Q: What does SevenNet-l3i5 (machine-learned potential) give for YSn3 (Pm-3m) (on the lattice of YIn3) (remark: without LO-TO splitting)?
A: The highest-frequency Γ mode without LO–TO splitting is 116 cm-1.

Task: estimate the PBEsol result for Mg₃PbSe₄ (Pm3̄m).
Answer: V/N 23 Å3/atom

Q: What does PBEsol on HSE06 bands + SOC give for wurtzite BP (P63mc) (-1.2% biaxial strain in the (11-20) plane)?
A: The ⟨μh⟩ in the strained plane (300 K) is 3912 cm²/(V s).
Experiment gives BP (F-43m) a hole mobility of 500 cm²/(V s) (1e+18 carriers per cm³, 295 K).

Q: What does PBEsol give for ordered AlSb₀.₂₅As₀.₇₅ (I4̄2m)?
A: The heat of formation is -0.3 eV per atom.

Q: What does PBE give for Cs₂AgSbCl₆ double perovskite?
A: The direction-averaged hole mass mh (harmonic mean) is 0.425 m_e.

Q: What does PBEsol give for B₃P₂Sb (Imm2)?
A: The heat of formation is -0.1 eV per atom.

Q: What does PBEsol+SOC give for hcp La (-2.25% biaxial (101̄0) strain at constant perpendicular cell length)?
A: The DOS within ~0.2 eV of EF is 1.797 states/eV per atom.

Task: estimate the r²SCAN result for Ti₂NbCN₂ (I4/mmm).
Answer: V/N 10 Å3/atom

Q: What does PBEsol give for Ca₂ZnAs₂ (I4/mmm) (remark: doubtful: the cell is unstable against strain in DFT)?
A: The second-order elastic constant C11 is 82.71 GPa, the second-order elastic constant C12 is 29.02 GPa, the second-order elastic constant C13 is 6.99 GPa, the second-order elastic constant C33 is 97.78 GPa and the second-order elastic constant C44 is -6.54 GPa.

Q: What does PBE0@PBE give for perovskite KZnF₃ (Pm3̄m)?
A: The calculated lowest direct band-gap energy E_dir is 8.710 eV.

Task: estimate the r2SCAN+rVV10 result for InBP2 (P3m1).
Answer: DOS within ~0.2 eV of EF 0.085 states/eV per atom

Q: What does SevenNet-l3i5 (machine-learned potential) give for Cs₂TeI₆ (Fm3̄m) (ε_biax = +1.6% in the (001) plane)?
A: The V/N is 50 Å3/atom.

Q: What does PBEsol give for Al (Fm-3m) (-1% uniaxial strain along [110])?
A: The DOS within ~0.2 eV of EF is 0.381 states/eV per atom, the average Fermi velocity is 14.89 10⁵ m/s, the isotropically averaged Drude plasma energy is 12.43 eV, the ⟨ρλ⟩ (orientational average) is 5.031 10⁻¹⁶ Ω m², the strain energy Es is 0.869 meV atom⁻¹ and the uniaxial stress σ (positive in tension) is -1.392 GPa.
Experimentally, unstrained Al (Fm-3m) has a plasma energy of 14.98 eV and a product of resistivity and mean free path of 7.6 10⁻¹⁶ Ω m² (single crystal, by Fuchs' model, residual resistivity against thickness).

Q: What does vdW-DF2 give for Sc₆InSnC₂ (Fm3̄m)?
A: The DOS within ~0.4 eV of EF is 0.405 states/eV per atom, the polycrystalline shear modulus in the Voigt-Reuss-Hill approximation is 71.27 GPa, the Young's modulus (Voigt–Reuss–Hill average) is 169.0 GPa, the maximum phonon frequency at Γ (simulation cell) is 480.3 cm-1, the enthalpy of mixing ΔH_mix from the Pm3̄m end members Sc₃InC and Sc₃SnC is -10.98 meV atom⁻¹ and the isotropic Poisson ratio (VRH) is 0.186.

Q: What does r²SCAN give for LaNbS₄ (C2/c)?
A: The density is 4.227 g cm⁻³, the average nearest-neighbor distance is 2.457 Å, the unit-cell parameter a is 8.174 Å, the lattice parameter b is 13.84 Å, the c-axis lattice parameter is 6.213 Å and the interaxial angle β in the conventional cell is 126.4 °.

Q: What does PBEsol give for antifluorite Na₂Se (ε_biax = -1% in the (110) plane)?
A: The polycrystalline shear modulus in the Voigt-Reuss-Hill approximation is 15.43 GPa, the Young's modulus (Voigt–Reuss–Hill average) is 38.78 GPa, the strain energy Es is 0.845 meV atom⁻¹, the average of the two in-plane principal stresses (tension taken as positive) is -0.516 GPa and the isotropic Poisson ratio (VRH) is 0.257.